Calculated properties

Crystal & Space group & System & Method & Remark & Result & experiment \\
\hline
monoclinic NiCu$_{3}$Al intermetallic & No. 8 & - & r2SCAN & - & D(E) averaged from about 0.4 eV below to about 0.4 eV above E$_{F}$ 0.530 states/eV per atom; spin polarization P close to the Fermi level -27.65 %; max. atomic spin moment m$_{s}$ 0.409 μB & - \\
orthorhombic ScZrTiNbC$_{4}$ & No. 74 & - & PET-OMAD-S (machine-learned potential) & - & bulk modulus K 224 GPa & - \\
orthorhombic LaPtSi$_{2}$ (lanthanum platinum silicide) & No. 63 & neutral La vacancy (V$_{\mathrm{La}}$), 32-atom cell & AM05 & - & D(E) averaged from about 0.4 eV below to about 0.4 eV above E$_{F}$ 0.414 states/eV per atom & - \\
monoclinic Mg$_{5}$YAg$_{6}$ intermetallic & No. 10 & (0 0 1) face, 7.1 Å film & PET-OMat-S (machine-learned potential) & - & E$_{surf}$ 0.75 J m⁻² & - \\
monoclinic Hf$_{2}$SSe$_{3}$ & No. 11 & - & LDA & - & calculated E$_{g}$ 0.46 eV & Hf2SSe3 (alloy, P-3m1): band gap 1.35 eV (300 K, optical absorption edge) \\
tetragonal BaIrPtGa$_{2}$ intermetallic & No. 129 & neutral Ga vacancy (V$_{\mathrm{Ga}}$) (5-fold site), 30-atom cell, from the pure elements & MACE-MPA-0 (machine-learned potential) & - & energy of formation 2.46 eV & - \\
HgZn2S2Se & P3m1 & Au substituting for Hg, 1 in 4 & PBEsol & doubtful: the moment doesn't fit the electron count, so bands are partly filled on this k-mesh & total spin magnetic moment of the cell 0.555 μB; max. atomic spin moment m$_{s}$ 0.119 μB & - \\
FeNi6Ga & P4/mmm & neutral Ga vacancy, 32-atom cell & GAM & - & D(E) averaged from about 0.4 eV below to about 0.4 eV above E$_{F}$ 0.918 states/eV per atom; spin polarization P close to the Fermi level -59.24 %; total spin magnetic moment of the cell 24.62 μB; max. atomic spin moment m$_{s}$ 3.089 μB & - \\
monoclinic Mg$_{3}$Se$_{2}$Te & No. 9 & P dopant on a Se site (P$_{\mathrm{Se}}$) (site 1 of 2), 1 in 16 & HSE06 & - & calculated maximum gap around the Fermi energy 1.941 eV; calculated HOMO-LUMO gap 1.056 eV; total spin magnetic moment of the cell 1 μB; max. atomic spin moment m$_{s}$ 0.476 μB & - \\
rhombohedral HfTa$_{2}$Nb$_{2}$C$_{5}$ (hafnium tantalum niobium carbide) & No. 166 & neutral Hf vacancy (V$_{\mathrm{Hf}}$), 40-atom cell, from the pure elements & r2SCAN+SOC & doubtful: it includes the strain energy of another functional's geometry & energy of formation 6.66 eV & - \\
Ga8Te2Se5S & P1 & As substituting for Te (site 2 of 2), 1 in 4 & r2SCAN+D3(BJ)-ATM & - & calculated HOMO-LUMO gap 0.000 eV & - \\
tetragonal Sr$_{2}$Zn$_{4}$GeSi$_{3}$ & No. 115 & In dopant on a Si site (In$_{\mathrm{Si}}$) (4-fold site), 1 in 12 & HSE06 & - & energy of substitution -0.14 eV & - \\
monoclinic RuNi$_{4}$Si$_{10}$ (ruthenium nickel silicide) & No. 12 & - & r2SCAN & - & a-axis lattice constant 6.615 Å; lattice parameter b 3.825 Å; unit-cell parameter c 15.96 Å & - \\
tetragonal V$_{5}$RuFe$_{4}$ intermetallic & No. 123 & - & PBEsol & - & a-axis lattice constant 2.879 Å; unit-cell parameter c 14.24 Å; theoretical density 8.145 g/cc; average distance from each atom to its closest neighbor 2.469 Å; separation of the closest pair of atoms 2.448 Å & - \\
trigonal HfTaGaC (hafnium tantalum gallium carbide) & No. 164 & - & HSE06 & doubtful: it includes the strain energy of another functional's geometry & formation energy per atom -0.75 eV per atom & - \\
tetragonal ytterbium oxybromide & No. 129 & isolated sheet, 2 layers & HSE06+D3(BJ) & - & cleaving energy 0.53 J m⁻² & - \\
rhombohedral Ba$_{2}$AuO$_{2}$Br(11$\bar{2}$0) & No. 166 & 8.6 Å film & r2SCAN+D4 & - & calculated E$_{g}$ 2.46 eV & - \\
triclinic NbMo$_{3}$Se$_{6}$Te$_{2}$ & No. 1 & Bi dopant on a Te site (Bi$_{\mathrm{Te}}$) (next to 1 Mo and 2 Nb), 1 in 4 & rev-vdW-DF2 & doubtful: it includes the strain energy of another functional's geometry & energy of substitution 0.85 eV & - \\
monoclinic Ga$_{6}$Al$_{9}$As$_{2}$P$_{10}$Sb$_{3}$ & No. 5 & close pair & HSE06 & - & a-axis lattice constant 5.633 Å; lattice parameter b 28.16 Å; unit-cell parameter c 8.907 Å; closest separation of the As atom pair 3.921 Å & - \\
Ti3Ir2Pt & - & (101) film, about 11 Å thick ({301} on the underlying tetragonal axes), with Co for the outermost Ir & PBEsol & - & calculated E$_{g}$ 0.00 eV & - \\
monoclinic HfZrSSe$_{3}$ & No. 10 & Cl dopant on a Se site (Cl$_{\mathrm{Se}}$) (site 2 of 3), 1 in 12 & r2SCAN+D3(BJ) & doubtful & total spin magnetic moment of the cell 0.316 μB; max. atomic spin moment m$_{s}$ 0.059 μB & - \\
monoclinic Nb$_{2}$MoSe$_{6}$ (niobium molybdenum selenide) & No. 12 & isolated sheet, 1 layer & rVV10 & - & formation energy per atom -0.58 eV per atom & - \\
Ti5Ni3 & P4/mmm & - & LDA & - & D(E) averaged from about 0.2 eV below to about 0.2 eV above E$_{F}$ 1.116 states/eV per atom & - \\
NbNi14Zn & P4/mmm & Co substituting for Ni (site 4 of 5), 1 in 28 & r2SCAN+rVV10 & - & D(E) averaged from about 0.4 eV below to about 0.4 eV above E$_{F}$ 0.951 states/eV per atom; spin polarization P close to the Fermi level -67.17 %; total spin magnetic moment of the cell 15.15 μB; max. atomic spin moment m$_{s}$ 1.670 μB & - \\